Simulation summary

GAM run on Fe14AlGa (space group Cmmm) (remark: doubtful: it includes the strain energy of another functional's geometry) finished: energy of formation = -0.01 eV per atom
r2SCAN+SOC run on NaCrSe2 (space group P-3m1), under 1.5 GPa pressure finished: largest spin moment on one atom = 3.113 μB, largest orbital moment on one atom, in size = 0.004 μB [measured: NaCrSe2 (R-3m) at ambient pressure: ordered moment 2.3 μB (for Cr, neutron diffraction)]
r2SCAN meta-GGA run on LaNiSnSi (space group Cmcm), +3.6% shear deformation between [100] and [010] finished: density of states within about 0.2 eV of the Fermi level = 0.394 states/eV per atom, energy relative to the unstrained cell = 3.322 meV/atom, shear stress = 1.440 GPa
rev-vdW-DF2 run on GaAl3N3Sb (space group P3m1) finished: volume = 14.6 Å³ per atom
r2SCAN+rVV10 run on Hf2Zr2S7Se (space group P3m1) finished: calculated smallest direct gap = 1.345 eV
MACE-MPA-0 (machine-learned potential) run on Ni7AuIn4 (space group P-6m2) finished: volume = 15.0 Å³ per atom
OFR2 run on Ti3GaC (space group Pm-3m) finished: energy of formation = -0.70 eV per atom
r2SCAN meta-GGA run on BaTiO3 (space group I4/m) (remark: doubtful) finished: mean electron mass = 3.77 electron masses [measured: BaTiO3 (P4mm): electron mass 6.5 m_e (n-type)]
r2SCAN meta-GGA run on Rb2AgBiBr6 (space group Fm-3m), +1% uniaxial deformation along [111] finished: lattice constant a = 11.29 Å, density = 4.467 g/cm³, mean distance to the nearest neighbour = 3.036 Å, shortest distance from Ag to its first shell of neighbours = 2.795 Å, longest distance from Ag to its first shell of neighbours = 2.795 Å, mean transverse strain = -0.372 %
r2SCAN meta-GGA run on CuF2 (space group I4/mmm) (remark: not the ground state) finished: density of states within about 0.4 eV of the Fermi level = 1.157 states/eV per atom, largest spin moment on one atom = 0.721 μB [measured: CuF2 (P21/c): ordered moment 0.75 μB (for Cu, at 1.9 K, by neutron diffraction, on a powder)]
DFT-LDA run on WMoCo8Al2 (space group P3m1) finished: net moment = 0.00 μB per atom
DFT-LDA run on HfZrO4 (space group P2_1/c) finished: volume = 12.3 Å³ per atom